PBEsol gives Ta2MoCo9 [R3m, rhombohedral] a DOS within ~0.4 eV of E_F of 0.988 states/eV per atom.
PBE+U gives Au10NiPb3O12 [C2, monoclinic] a unit-cell edge length a of 13.98 Å, a unit-cell parameter b of 10.98 Å, a length of lattice vector c of 5.777 Å and a conventional unit cell angle β of 113.1 degrees.
r2SCAN gives GaAl [R-3m] (+4.5% shear strain between [1-100] and [0001]) a DOS within ~0.2 eV of E_F of 0.377 states/eV per atom, a Fermi-surface average of v_F of 15.01 10⁵ m/s, an E(ε) − E(0) of -0.408 meV atom⁻¹ and a shearing stress (τ) of 0.244 GPa.
PBEsol predicts that In5Ga3Te8 [C2, monoclinic] (biaxially strained by +1.6% in the (100) plane, cell otherwise fixed) has an average nearest-neighbor distance of 2.812 Å, a minimum first-shell coordination distance d_min of In of 2.814 Å and a maximum first-shell In–neighbour separation r_max of 3.247 Å.
rev-vdW-DF2 predicts that ZnFeSe2 [P-4m2, tetragonal] (uniaxially strained by -2% along [001]) has a calculated bandgap of 0.00 eV.
PET-OMat-S (machine-learned potential) gives CoAu4 [P-1] a Debye temperature from elastic constants of 140.3 K.
PBEsol gives B2 MgAg [Pm-3m] (on the lattice of MgMn) a DOS within ~0.4 eV of E_F of 0.267 states/eV per atom.
GLLB-SC gives wurtzite aluminum nitride [P63mc, hexagonal] (uniaxial ε_[0001] = +2%, ε_⊥ = 0) a calculated min. direct gap of 6.194 eV. Experimentally, unstrained AlN (wurtzite, P63mc) has a band gap of 6.2 eV (300 K, direct).
revTPSS predicts that sudburyite (palladium antimonide) [P63/mmc, hexagonal] (biaxially strained by +4.5% in the (10-10) plane, cell otherwise fixed) has a DOS within ~0.2 eV of E_F of 0.480 states/eV per atom, an E(ε) − E(0) of 57.54 meV atom⁻¹ and a mean in-plane stress (negative in compression) of 9.170 GPa.
LDA gives Mg2SnSiN4 [I-4, tetragonal] (uniaxially strained by +0.75% along [100]) (remark: without LO-TO splitting) an ω_max(Γ) of 781 1/cm.
PBEsol predicts that TmNiP [F-43m, cubic] has a V/N of 16.7 Å^3/atom.
PBE predicts that Ga3Al [P4/mmm, tetragonal] (remark: doubtful) has a Fermi-surface average of v_F of 11.62 10⁵ m/s.
LDA gives L12 Ni3Au a V/N of 11.7 Å^3/atom.
PBE gives Pd3HgCd3Sn [Pm] (-1% biaxial strain in the (100) plane) (remark: doubtful) an E(ε) − E(0) of 2.229 meV atom⁻¹.
PBE0 predicts that ZnNi3O4 [R-3m, rhombohedral] (+2% (0001) biaxial strain) has a total magnetic moment per atom of 0.00 Bohr magnetons per atom.
PBE predicts that titania (TiO2) [P42/nmc, tetragonal] (same cell size and shape as HfO2) (remark: doubtful) has a lowest Γ-point phonon frequency excluding acoustic modes (imaginary reported as negative) of -135.7 1/cm.
PBEsol+U gives cubic perovskite STO a V/N of 12.1 Å^3/atom. Experiment gives SrTiO3 (Pm-3m) a volume of 11.85 Å³/atom (diffraction).
r2SCAN gives MgMnSSe [R3m] (remark: not the ground state) a total magnetic moment per atom of 1.25 Bohr magnetons per atom.
MACE-MPA-0 (machine-learned potential) gives Ba2SnPbO6 [P4/mmm] a V/N of 15.6 Å^3/atom.
PBE predicts that Pt2Ni2GeSi3 [Pm, monoclinic] (+0.8% (100) biaxial strain) has a V/N of 14.3 Å^3/atom.
LDA predicts that HgCdS2 [P63mc] has a V/N of 24.7 Å^3/atom.
PBE predicts that TiFeCoPt [P4mm, tetragonal] has a unit-cell edge length a of 3.135 Å, a length of lattice vector c of 5.537 Å, a D_calc of 10.91 g/cm^3, an average nearest-neighbor distance of 2.523 Å, a minimum first-shell coordination distance d_min of Ti of 2.525 Å and a maximum first-shell Ti–neighbour separation r_max of 2.646 Å.
PBE predicts that MnFe5Sn2Ge2 [Cm, monoclinic] (uniaxial ε_[100] = +3%, ε_⊥ = 0) has a total magnetic moment per atom of 1.13 Bohr magnetons per atom.
r2SCAN+rVV10 predicts that In2CTe [R3m, rhombohedral] has a DOS within ~0.2 eV of E_F of 0.011 states/eV per atom.
LDA predicts that CeLaCo2Si2 [P4mm, tetragonal] (+1% (001) biaxial strain) (remark: doubtful) has a DOS within ~0.2 eV of E_F of 1.529 states/eV per atom and a spin polarization near E_F of -30.82 %.
LDA predicts that MoCo2Al [Fm-3m, cubic] has a V/N of 11.9 Å^3/atom.
PET-MAD-S 1.6 (machine-learned potential) predicts that VPbS2 [P63/mmc, hexagonal] (-2% (11-20) biaxial strain) has a V/N of 19.6 Å^3/atom.
PET-OMat-S (machine-learned potential) predicts that cubic germanium monosulfide [Fm-3m, cubic] has a bulk modulus B of 64 GPa. Experiment gives GeS (alpha-SnS type, Pnma) a bulk modulus of 40.7 GPa.
PET-OMAD-S (machine-learned potential) predicts that ScZnInC2 [P-4m2, tetragonal] has a lowest Γ-point phonon frequency excluding acoustic modes (imaginary reported as negative) of 44.22 1/cm.
LDA gives tetragonal cesium superoxide [I4/mmm, tetragonal] a lowest Γ-point phonon frequency excluding acoustic modes (imaginary reported as negative) of 161.5 1/cm.
PBEsol predicts that FeNi3 [P4/mmm] has a total magnetic moment per atom of 1.08 Bohr magnetons per atom. Experimentally, FeNi3 (Pm-3m) has a saturation moment per atom of 1.183 μB (magnetic induction).
PET-MAD-S 1.6+D3(BJ) (machine-learned potential) gives Mo4S6SeTe [Pm, monoclinic] ([010], [001] shear strain component = +1.5%) an E(ε) − E(0) of 0.242 meV atom⁻¹ and a shearing stress (τ) of 0.236 GPa.